First-principles data

- NaTl-type LiZn (Fd-3m): optB88-vdW N(E) within ~0.2 eV of EF 0.309 states/eV per atom, average vF 10.05 10⁵ m/s, direction-averaged Drude plasma frequency 7.853 eV, direction-averaged resistivity scaling figure of merit (ρ0λ) 8.502 10⁻¹⁶ Ω m²
- Li2AuGa (F-43m): DFT-PBEsol N(E) within ~0.2 eV of EF 0.294 states/eV per atom, average vF 10.41 10⁵ m/s, Voigt–Reuss–Hill shear modulus 31.97 GPa, VRH-averaged elastic modulus E 83.23 GPa, elastic stiffness coefficient c11 86.20 GPa, elastic stiffness coefficient c12 61.83 GPa
- tetragonal RuAgCu2 (I-4m2): DFT-PBEsol N(E) within ~0.2 eV of EF 1.036 states/eV per atom, average vF 1.728 10⁵ m/s, spin polarization near the Fermi level -38.38 %, Voigt–Reuss–Hill shear modulus 38.10 GPa, VRH-averaged elastic modulus E 106.8 GPa, elastic stiffness coefficient c11 194.7 GPa
- α-titanium, (0001)-plane biaxial strain: -2.4%, cell clamped out of plane: DFT-PBEsol N(E) within ~0.2 eV of EF 1.029 states/eV per atom, direction-averaged Drude plasma frequency 3.979 eV, bare in-plane plasma frequency ωp,ab 3.876 eV, free-carrier plasma energy in the c direction 4.175 eV, direction-averaged resistivity scaling figure of merit (ρ0λ) 11.44 10⁻¹⁶ Ω m², basal-plane ρλ 12.91 10⁻¹⁶ Ω m²; vs experiment: unstrained Ti (P63/mmc): plasma energy 2.52 eV (Drude fit by eye to infrared optical constants)